First-principles data

| Compound | Space group | System | measured | Theory | Remark | Result |
|---|---|---|---|---|---|---|
| PbFeO4B | Pnma, orthorhombic | - | - | r2SCAN meta-GGA | - | elastic constant C33 117 GPa; elastic constant C44 69.4 GPa; elastic constant C66 44.9 GPa |
| PdIn | Pm-3m | - | formation enthalpy -122.8 kJ/mol (powder, 320 K, liquid-tin solution calorimetry) | DFT (PBEsol) | - | formation energy -0.5 eV per atom |
| perovskite TiYO3 | Pnma, orthorhombic | - | highest zone-centre phonon 650 cm⁻¹ (single crystal, 80 K, polarized Raman scattering) | r2SCAN+D3 | without LO-TO splitting | highest zone-center phonon frequency 617 cm⁻¹ |
| wolframite nickel(II) tungstate | - | - | NiWO4 (P2/c): smallest direct gap 3.0 eV (nanostructure, UV-Vis-NIR absorbance) | r2SCAN+rVV10 | - | calculated least direct gap 2.27 eV |
| K2Mg(CO3)2 | R-3m | - | bulk modulus 57 GPa (single crystal, synchrotron single-crystal XRD in a diamond-anvil cell) | revPBE | - | bulk modulus 35 GPa |
| h-lutetium manganite | P63cm, hexagonal | - | volume 12.04 Å³/atom (diffraction) | PBEsol, at 300 K with vibrations, on the crystal relaxed again in that | - | volume 12 Å³ per atom |
| Cs2NaBiCl6 | Fm-3m | on the r2SCAN+rVV10 structure | - | evGW0 | - | calculated least direct gap 6.63 eV |
| NbIr | P4/mmm | - | - | optB86b-vdW | - | formation energy -0.5 eV per atom |
| monoclinic magnesium tungsten oxide | - | - | - | optB88-vdW | - | isotropic shear modulus 65.3 GPa; isotropic Young's modulus 170 GPa; isotropic Poisson's ratio 0.301; elastic constant C11 218 GPa; elastic constant C12 98.4 GPa; elastic constant C13 98.4 GPa |
| FePb4Sb6S14 | P21/c, monoclinic | - | - | r2SCAN0 | - | lattice constant a 4.149 Å; lattice constant b 19.352 Å; lattice constant c 15.628 Å; cell angle β 92.25 degrees |
| YbKSiS4 | P21, monoclinic | - | volume 24.10 Å³/atom (298 K, diffraction) | optB88-vdW | - | volume 24 Å³ per atom |
| AlNiY | P-62m, hexagonal | - | - | MACE-MPA-0 (a learned potential that was trained on PBE), at its own relaxed structure and not DFT's | - | volume 18 Å³ per atom |
| cubic Laves phase Mo2Zr | - | - | - | optB86b-vdW | - | net magnetic moment 0.0 μB per atom |
| chalcopyrite lithium gallium telluride | - | - | band gap 2.31 eV (chalcopyrite) | optB88-vdW | - | calculated band gap 1.5 eV |
| Li2MoO4 | R-3 | - | formation enthalpy -1520 kJ/mol (298.15 K, National Bureau of Standards evaluation of thermochemical measurements) | RPBE | - | formation energy -2.1 eV per atom |
| W10O29 | P2/m | - | - | r2SCAN meta-GGA | - | cohesive energy 6.46 eV per atom |